cubic perovskite BaMoO3 (space group Pm-3m) (-3% uniaxial strain along [111], other dimensions held) was studied in HSE06 (remark: without LO-TO splitting), where its highest Γ-point phonon frequency equals 596 cm-1. Within HSE06, Al2 Ga2 In1 N5 (space group R3m, #160) is found to have a computed direct gap Eg,dir of 2.151 eV. O4 Sc2 Zn1 (space group R3m, #160) was studied in HSE06, where its computed bandgap equals 4.49 eV. Co2CuAl (space group Fm-3m) (on the lattice of Rh2CuAl) was studied in revTPSS, where its density of states N(E) averaged over approximately EF ± 0.2 eV equals 1.407 states/eV per atom, its average vF equals 2.311 10⁵ m/s, its spin polarization near EF equals -61.69 % and its maximum local spin moment equals 1.087 μB. Within BEEF-vdW, In1 Rb1 S4 Y2 (space group P-6m2, #187) (remark: without LO-TO splitting) is found to have a highest Γ-point phonon frequency of 300 cm-1. Experiment gives BP (F-43m) a thermal conductivity of 540 W/(m K), a thermal conductivity of 350 W/(m K) (300 K) and a thermal conductivity of 490 W/(m K) (295 K, time-domain thermoreflectance). wurtzite BP was studied in PET-OMAD-S+D3(BJ) (machine-learned potential), where its directionally averaged lattice thermal conductivity κL at room temperature equals 483.9 W m⁻¹ K⁻¹, its κL (⊥ c, 300 K) equals 521.9 W m⁻¹ K⁻¹, its c-axis component of the lattice thermal conductivity tensor at room temperature equals 407.8 W m⁻¹ K⁻¹ and its orientation-averaged phonon thermal conductivity at room temperature for isotopically pure material equals 530.3 W m⁻¹ K⁻¹. Within SevenNet-0 (machine-learned potential), KTlO2 (space group P-3m1) is found to have an elastic stiffness constant C44 of 9.44 GPa, a Poisson's ratio (Voigt–Reuss–Hill average) of 0.380, a longitudinal sound speed in the polycrystalline material of 3.637 km/s, a shear sound speed (polycrystalline) of 1.598 km/s and a Debye temperature from elastic constants of 210.5 K. MoPd3 (space group P63/mmc) was studied in rMS-RPBEl, where its mean atomic volume equals 14.8 Å^3/atom. Within r²SCAN, Cd3 Hg2 Te5 (space group Imm2, #44) (remark: without LO-TO splitting) is found to have a highest Γ-point phonon frequency of 148 cm-1. Cu2 Rh1 Sc1 (space group P4/mmm, #123) was studied in LDA, where its formation energy from the elements equals -0.47 eV atom⁻¹. As1 Cs1 P2 Zn4 (space group P4/mmm, #123) was studied in PET-MAD-S 1.6 (machine-learned potential), where its polycrystalline shear modulus in the Voigt-Reuss-Hill approximation equals 26.78 GPa, its VRH Young's modulus equals 65.83 GPa, its elastic stiffness constant C11 equals 102.6 GPa, its elastic stiffness constant C12 equals 10.00 GPa, its elastic stiffness constant C13 equals 21.35 GPa and its elastic stiffness constant C33 equals 60.42 GPa. Experimentally, Sb2SeTe2 (R-3m) has a band gap of 0.34 eV (296 K, optical transmission). Within HSE12s, tetradymite-type Sb2SeTe2 (space group R-3m) is found to have a computed direct gap Eg,dir of 0.303 eV.